Calculated properties

When CoNi<sub>4</sub>Sb<sub>4</sub>Te [P3m1, No. 156] is calculated with r2SCAN meta-GGA, the atomic volume is 17.8 Å^3/atom.

When SrPdO3 [C2/c] is calculated with r2SCAN meta-GGA, the atomic volume is 12.7 Å^3/atom.

When LaAl<sub>2</sub> [P6/mmm, No. 191] is calculated with r2SCAN meta-GGA, the atomic volume is 25.7 Å^3/atom.

When In<sub>3</sub>AsS<sub>3</sub> [R-3m, No. 166] is calculated with r²SCAN+rVV10, the atomic volume is 24.0 Å^3/atom.

When GdBi17As6Te18 [P1] is calculated with r²SCAN+rVV10, the atomic volume is 33.4 Å^3/atom.

We ran r2SCAN meta-GGA on SrCu<sub>2</sub>O<sub>2</sub> [C2/m, No. 12] and found that its atomic volume is 16.6 Å^3/atom.

We ran r²SCAN+U on NiTi<sub>11</sub>O<sub>24</sub> [P2, No. 3] and found that its atomic volume is 10.1 Å^3/atom.

We ran r²SCAN+rVV10 on Ba<sub>2</sub>Sr<sub>6</sub>LaAsS<sub>8</sub> [P4<sub>2</sub>/mnm, No. 136] and found that its atomic volume is 28.8 Å^3/atom.

We ran r²SCANh on PdIn7V7O28(SO4) [P1] and found that its atomic volume is 13.3 Å^3/atom.

We ran r²SCAN+rVV10 on Zn<sub>2</sub>TiO<sub>4</sub> [R-3, No. 148] and found that its atomic volume is 13.7 Å^3/atom. Measurements on Zn2TiO4 (P4322) find a volume of 10.81 Å³/atom (diffraction).

When Li<sub>2</sub>SrOsSi [P4/nmm, No. 129] is calculated with r2SCAN meta-GGA, the atomic volume is 22.7 Å^3/atom.

When Sc<sub>6</sub>Ni<sub>3</sub>Zn<sub>2</sub> [I4/mmm, No. 139] is calculated with r2SCAN meta-GGA, the atomic volume is 17.5 Å^3/atom.

We ran r²SCAN+rVV10 on HgW2S4 [R32] and found that its atomic volume is 20.1 Å^3/atom.

We ran r2SCAN meta-GGA on ScCu<sub>4</sub>Au [F-43m, No. 216] and found that its atomic volume is 13.7 Å^3/atom.

We ran r2SCAN meta-GGA on Hf<sub>3</sub>N<sub>4</sub> [Pnma, No. 62] and found that its atomic volume is 11.7 Å^3/atom. Experimentally, Hf3N4 (I-43d) has a volume of 10.75 Å³/atom (diffraction).

When NaBa<sub>31</sub>Ti<sub>7</sub>PN<sub>32</sub> [P1, No. 1] is calculated with r²SCANh, the atomic volume is 21.0 Å^3/atom.